Calculated properties

compound & space group & case & functional & remark & result & experimental value \\
\hline
lanthanum tantalum oxide LaTa₃O₉ & P2₁/m & (102̄)-oriented surface & r2SCAN meta-GGA & - & specific surface energy 0.63 J m-2 & - \\
barium zinc oxide Ba₂ZnO₃ & C2/c & - & r2SCAN meta-GGA & - & max. principal κL (300 K, BTE, r2SCAN) 2.19 W/m·K & - \\
NiPd2Sn4 & R-3m & - & r2SCAN meta-GGA & - & λ⟨ω²⟩ 58 meV²; r2SCAN logarithmically averaged phonon energy ħω_log 10.7 meV & - \\
hafnium tungsten oxide HfWO₄ & I4₁/amd & start: r²SCAN & G0W0 from r²SCAN & - & QP gap Eg from r2SCAN-based G0W0 2.65 eV; minimum spin-conserving direct band gap (r2SCAN+G0W0) 3.52 eV; splitting between majority- and minority-spin conduction band minima in r²SCAN-based G0W0 0.58 eV; spin splitting ΔE_VBM (G₀W₀/r²SCAN) 2.34 eV & - \\
Ba3ZnTa2O9 & P-3m1 & - & r2SCAN meta-GGA & without LO-TO splitting & top zone-centre optical mode 811 1/cm & highest zone-centre phonon = 806 cm⁻¹ (polycrystal, Raman) \\
Hg4Te3S & P-4m2 & (110) surface & r2SCAN meta-GGA & - & specific surface energy 0.10 J m-2 & - \\
PmZn₃ intermetallic & P6₃/mmc & - & r2SCAN meta-GGA & - & shear modulus 18 GPa; Young modulus 49 GPa & - \\
LiNbO3-type MgGeO₃ & - & - & r²SCANh, of the electrons alone, at long wavelengths & - & optical anisotropy Δn 0.011; optical refractive index 1.885 & MgGeO3 (phase not stated): refractive index = 1.759 (at 589 nm, greatest principal value) \\